Simulation summary

1. trigonal In6P2As3Sb [#156]: DFT (PBEsol) electronic DOS in a window of about ±0.4 eV centered on the Fermi energy 0.452 states/eV per atom
2. tetragonal vanadium pentoxide [#139], at 2 GPa: DFT (r2SCAN) cell volume per atom 15.0 Å³/atom [measured: V2O5 (Pmmn) at ambient pressure: volume = 12.80 Å³/atom (292 K, diffraction)]
3. rhombohedral In3AlO6 [#146], -1.2% biaxial strain in the (0001) plane: MACE-MPA-0 (machine-learned potential) strain energy per atom 3.802 meV per atom, mean biaxial stress (tension positive) -4.317 GPa
4. orthorhombic HfTi3O8 [#21]: DFT (r2SCAN) formation energy -3.42 eV atom⁻¹